First-principles data

crystal	symmetry	measured	method	remark	result
Fe4Ni5Pt	P2/m	-	DFT (PBEsol)	-	N(E) within ~0.2 eV of E_F 0.782 states/eV per atom; spin polarisation in the vicinity of the Fermi level -48.01 %; largest atomic spin magnetic moment 2.720 μB
BaTe3Zr	P6_3/mmc	-	r²SCAN+SOC	doubtful: it includes the strain energy of another functional's geometry	formation energy per atom -1.4 eV per atom
rock-salt columbium carbide	-	bulk modulus 300 GPa (room-temperature experiment of Brown et al. 1966)	AM05	-	K_0 323 GPa
ZnLa2TiO6	R-3	ZnLa2TiO6 (P21/c): band gap 3.9 eV (powder, diffuse reflectance)	PBEsol+SOC	-	calculated minimum vertical band gap 3.071 eV
α-BeCl2	Ibam	-	DFT (LDA)	-	calculated minimum vertical band gap 6.383 eV
BeCd3S3Se	P3m1	-	DFT (PBEsol)	-	formation energy per atom -0.6 eV per atom
BaPtZnGa	R3m	-	PET-OMAD-S (machine-learned potential)	-	Hill-averaged shear modulus G_H 20.37 GPa; E_VRH 54.47 GPa; elastic constant C11 118.2 GPa; elastic constant C12 64.45 GPa; elastic constant C13 20.84 GPa; elastic constant C33 78.83 GPa
ordered Ga0.75Al0.25P0.875As0.125	P3m1	-	rSCAN	doubtful: it includes the strain energy of another functional's geometry	formation energy per atom -0.6 eV per atom